According to HSE, indium sesquitelluride [Cc, monoclinic] has a theoretical smallest valence-to-conduction band separation at the same k-point of 1.35 eV and a calculated density of 5.45 g/cm³. Experiment gives In2Te3 (F-43m) a smallest direct gap of 1.14 eV (298 K) and a density of 5.798 g/cm³ (X-ray).
According to HSE, K₃Na₂Se₄I [R3̄m, rhombohedral] has a theoretical smallest valence-to-conduction band separation at the same k-point of 1.97 eV.
According to HSE, SbAs₃Se₆ [P1, triclinic] has a theoretical smallest valence-to-conduction band separation at the same k-point of 2.00 eV.
At the HSE level, lanthanum oxycyanamide [Fmmm, orthorhombic] shows a theoretical smallest valence-to-conduction band separation at the same k-point of 3.73 eV.
According to HSE06+D3, TlLuO₂ [R3̄m, rhombohedral] has a theoretical smallest valence-to-conduction band separation at the same k-point of 2.15 eV, a theoretical E_gap with SO coupling of 1.80 eV, a calculated density of 10.87 g/cm³ and an E_hull (compound itself excluded from the hull) of 95 meV per atom.
According to r²SCAN+U, monoclinic strontium cobalt tungstate has a theoretical smallest valence-to-conduction band separation at the same k-point of 2.54 eV.
At the HSE level, Ag2SrSiS4 [I222] shows a theoretical smallest valence-to-conduction band separation at the same k-point of 2.08 eV.
At the r²SCAN+U level, LiMnTaO₄ [Imma, orthorhombic] shows a theoretical smallest valence-to-conduction band separation at the same k-point of 2.39 eV.
At the HSE level, CsRh₃Se₅ [C2/m, monoclinic] shows a theoretical smallest valence-to-conduction band separation at the same k-point of 1.19 eV.
According to HSEsol, BaIn₂Te₄ [I422, tetragonal] has a theoretical smallest valence-to-conduction band separation at the same k-point of 1.92 eV, a calculated density of 5.70 g/cm³ and an E_hull (compound itself excluded from the hull) of 14 meV per atom.
According to r²SCAN, KOsO₃ [Fd3̄m, cubic] has a theoretical smallest valence-to-conduction band separation at the same k-point of 0.70 eV.
At the r²SCAN level, Be2SiO4 [R-3] shows a theoretical smallest valence-to-conduction band separation at the same k-point of 6.74 eV. In the lab, it shows a band gap of 8.5 eV (single crystal, 300 K, estimate from VUV reflection and luminescence excitation spectra).
At the HSE level, caesium tungstate [R3m, rhombohedral] shows a theoretical smallest valence-to-conduction band separation at the same k-point of 5.56 eV, a calculated density of 3.85 g/cm³ and an E_hull (compound itself excluded from the hull) of 54 meV per atom.
At the r²SCAN+rVV10 level, Rb₂Cr₃S₄ [Cm, monoclinic] shows a theoretical smallest valence-to-conduction band separation at the same k-point of 0.71 eV.
According to HSEsol, chalcopyrite zinc germanium dinitride has a theoretical smallest valence-to-conduction band separation at the same k-point of 3.13 eV, a calculated density of 6.22 g/cm³ and an E_hull (compound itself excluded from the hull) of 8 meV per atom. As measured, ZnGeN2 (orthorhombic, Pna21) has a band gap of 3.3 eV.
At the HSE level, silicon(IV) oxide [P6₂22, hexagonal] shows a theoretical smallest valence-to-conduction band separation at the same k-point of 7.70 eV. As measured, SiO2 (P42/mnm) has an optical gap of 8.75 eV (single crystal, 290 K, optical absorption threshold).
According to HSEsol, Li2InGaS4 [I-4] has a theoretical smallest valence-to-conduction band separation at the same k-point of 3.68 eV, a calculated density of 3.24 g/cm³ and an E_hull (compound itself excluded from the hull) of 2 meV per atom.
According to r²SCAN+U, PbFeF₇ [Cmcm, orthorhombic] has a theoretical smallest valence-to-conduction band separation at the same k-point of 2.89 eV.
At the HSE06+D3 level, CaBiO₂Cl [Cmcm, orthorhombic] shows a theoretical smallest valence-to-conduction band separation at the same k-point of 4.94 eV, a calculated density of 5.96 g/cm³ and an E_hull (compound itself excluded from the hull) of 13 meV per atom.
At the HSE level, Nb2Mo2O11 [C2/m] shows a theoretical smallest valence-to-conduction band separation at the same k-point of 3.88 eV.
At the HSE level, Cs2KAs [P21/m] shows a theoretical smallest valence-to-conduction band separation at the same k-point of 1.67 eV.
At the HSEsol level, Cu2MgSnSe4 [I-42m] shows a theoretical smallest valence-to-conduction band separation at the same k-point of 1.04 eV, a calculated density of 5.18 g/cm³ and an E_hull (compound itself excluded from the hull) of 1 meV per atom. Experiment gives Cu2MgSnSe4 (I-42m) a density of 5.197 g/cm³ (tetragonal, polycrystal, calculated from X-ray cell).
At the GGA-PBE level, NaCuMnS₂ [P2/m, monoclinic] shows a theoretical smallest valence-to-conduction band separation at the same k-point of 1.30 eV.
According to r²SCAN+U, K2CuMoF6 [P-3m1] has a theoretical smallest valence-to-conduction band separation at the same k-point of 1.83 eV.